Calculations on MgGeAs2 (space group I-42d) with vdW-DF-cx yield a V/N of 24.7 Å3/atom.
With DFT-r2SCAN, we obtain for DyMg2Cr3S8 (dysprosium magnesium chromium sulfide) (space group R-3m) a V/N of 20.2 Å3/atom.
Experimentally, KLi3PbO4 (P-1) has a volume of 12.34 Å³/atom (diffraction). With DFT-r2SCAN, we obtain for KLi3PbO4 (potassium lithium lead oxide) (space group P-1) a V/N of 12.3 Å3/atom.
With DFT-HSE06, we obtain for Cd3ZnO4 (space group Pmn21) a V/N of 15.1 Å3/atom.
Calculations on the Fe-Al compound Fe4Al (space group I4/m) with DFT-r2SCAN yield a V/N of 12.2 Å3/atom.
Calculations on InSbTe3 (space group R3m) with HSEsol yield a V/N of 31.2 Å3/atom.
In experiments on CaMg3(CO3)4 (R32), the volume is 10.20 Å³/atom (diffraction). Calculations on huntite CaMg3(CO3)4 with DFT-r2SCAN yield a V/N of 10.1 Å3/atom.
With DFT-HSE06, we obtain for ZrSn7O16 (zirconium tin oxide) (space group Immm) a V/N of 12.1 Å3/atom.
With DFT-r2SCAN, we obtain for the Sr-Cu-Ga compound Sr2Cu3Ga5 (space group Ibam) a V/N of 19.1 Å3/atom.
Calculations on Ba2Zn2As3 (space group C2/m) with DFT-r2SCAN yield a V/N of 26.6 Å3/atom.
Calculations on Sr2Cd6In (space group P-3m1) with DFT-r2SCAN yield a V/N of 26.4 Å3/atom.
With HSE06+D3, we obtain for ZnBeTe2 (zinc beryllium telluride) (space group I-42d) a V/N of 24.2 Å3/atom.
Calculations on BaAs2O6 (space group P-31m) with DFT-r2SCAN yield a V/N of 13.6 Å3/atom.
With r2SCAN+rVV10, we obtain for Cs2TiSe4 (cesium titanium selenide) (space group C2/m) a V/N of 36.1 Å3/atom.
With DFT-r2SCAN, we obtain for Mg2CdSe3 (space group Cc) a V/N of 27.0 Å3/atom.
With rev-vdW-DF2, we obtain for Ho2Hg (space group I4/mmm) a V/N of 26.5 Å3/atom.
With DFT-PBEsol, we obtain for Sc3Ti5N8 (scandium titanium nitride) (space group R-3m) a V/N of 9.9 Å3/atom.
With r2SCAN+rVV10, we obtain for the Dy-Rh-In compound Dy3Rh2In3 (space group Cmcm) a V/N of 22.6 Å3/atom.
Calculations on Ac2Ga2Te (space group R-3m) with rev-vdW-DF2 yield a V/N of 30.5 Å3/atom.
With DFT-r2SCAN, we obtain for the Co-Be compound CoBe4 (space group I4/m) a V/N of 8.1 Å3/atom.
With DFT-r2SCAN, we obtain for CdGaAsS (space group Pca21) a V/N of 23.9 Å3/atom.
With DFT-r2SCAN, we obtain for Ti6CSe2 (space group C2/m) a V/N of 14.8 Å3/atom.
Calculations on PrNi2Sn2 (space group I4/mmm) with DFT-r2SCAN yield a V/N of 20.4 Å3/atom.
With DFT-r2SCAN, we obtain for AgCd2AlTe4 (silver cadmium aluminum telluride) (space group I-42m) a V/N of 32.9 Å3/atom.
In the lab, AlAsO4 (P3121) shows a volume of 13.66 Å³/atom (diffraction). With DFT-r2SCAN, we obtain for α-AlAsO4 a V/N of 13.8 Å3/atom.
Experiment gives NbCo2 (Fd-3m) a volume of 12.95 Å³/atom (diffraction). With DFT-r2SCAN, we obtain for C15 NbCo2 (space group Fd-3m) a V/N of 13.0 Å3/atom.
With r2SCAN+rVV10, we obtain for Ba6ZrO8 (barium zirconium oxide) (space group Fm-3m) a V/N of 20.6 Å3/atom.
With DFT-r2SCAN, we obtain for the Y-Zn-Al compound Y2ZnAl3 (space group R-3m) a V/N of 19.8 Å3/atom.
In the lab, Mn3Sn (P63/mmc) shows a volume of 15.77 Å³/atom (diffraction). Calculations on hexagonal Mn3Sn (space group P63/mmc) with DFT-r2SCAN yield a V/N of 16.5 Å3/atom.
With DFT-r2SCAN, we obtain for CaNbO3 (space group Pnma) a V/N of 12.2 Å3/atom.
Calculations on Cr5B6 (chromium boride) (space group Cmmm) with DFT-r2SCAN yield a V/N of 8.1 Å3/atom.
In the lab, Y2MgCu2 (P4/mbm) shows a volume of 21.76 Å³/atom (diffraction). With DFT-r2SCAN, we obtain for the Y-Mg-Cu compound Y2MgCu2 (space group P4/mbm) a V/N of 21.6 Å3/atom.